Calculated properties

- KPO3 (space group R3m): r²SCAN (remark: doubtful) c-axis length 8.517 angstrom
- AlLiSe2 (space group P-4m2): r2SCAN50 calculated smallest direct gap 6.021 eV [experimental value: AlLiSe2 (Pna21): band gap 3.6 eV (powder, optical band gap)]